First-principles data

With r2SCAN meta-GGA, we obtain for Al3Hf2Zn3 [Pmmm] a formation enthalpy of -0.40 eV atom⁻¹. Experiment gives Al3Hf2Zn3 (alloy, Pm-3m) a formation enthalpy of -360.8 kJ/mol (300 K, direct drop calorimetry).
With PET-OMAD-S (machine-learned potential), we obtain for ordered InAs0.4Sb0.6 [Imm2] a formation enthalpy of -0.11 eV atom⁻¹.
With HSE06 hybrid DFT, we obtain for Ir2NiPt [Pmm2] (remark: doubtful: it includes the strain energy of another functional's geometry) a formation enthalpy of 0.06 eV atom⁻¹.
Calculations on GeMnN2 [R-3m] with SevenNet-l3i5 (machine-learned potential) (remark: not the ground state) yield a formation enthalpy of 0.13 eV atom⁻¹.
With r2SCAN meta-GGA, we obtain for ZrTi3B2 [P-1] a formation enthalpy of -0.54 eV atom⁻¹.
Calculations on MgPb3S5Sn [R3m] with r2SCAN meta-GGA yield a formation enthalpy of -0.78 eV atom⁻¹.
With PET-OMat-S (machine-learned potential), we obtain for P2SnZn [Aem2] a formation enthalpy of -0.18 eV atom⁻¹. When P2SnZn (I-42d) is measured, the formation enthalpy is -86.6 kJ/mol.
Calculations on Hg5Mg2Se2Te5 [R3m] with PET-OMat-S (machine-learned potential) yield a formation enthalpy of -0.40 eV atom⁻¹.
Calculations on BaMoSe3 [P6_3/mmc] with r2SCAN meta-GGA yield a formation enthalpy of -1.24 eV atom⁻¹.
With rVV10, we obtain for C12H8AgN5O3 [C2] a formation enthalpy of -0.05 eV atom⁻¹.
With r2SCAN+rVV10, we obtain for Hf3O11Sr4Ti [Pm] (remark: doubtful: it includes the strain energy of another functional's geometry) a formation enthalpy of -3.49 eV atom⁻¹.
Calculations on Cu2In [C2/m] with MS-B86bl (remark: doubtful: it includes the strain energy of another functional's geometry) yield a formation enthalpy of 0.05 eV atom⁻¹. As measured, Cu2In (η, P63/mmc) has a formation enthalpy of -24 kJ/mol, or -0.0829 eV/atom.
Calculations on PbRuSn [Ima2] with DFT (PBEsol) yield a formation enthalpy of 0.04 eV atom⁻¹.
With r2SCAN meta-GGA, we obtain for In2Ru8Sc5Zr [P2/m] a formation enthalpy of -0.51 eV atom⁻¹.
With r2SCAN meta-GGA, we obtain for Co4Cu2NiRh [P4/mmm] a formation enthalpy of 0.09 eV atom⁻¹.
Calculations on GeSbScSe4 [R3m] with rev-vdW-DF2 yield a formation enthalpy of -0.76 eV atom⁻¹.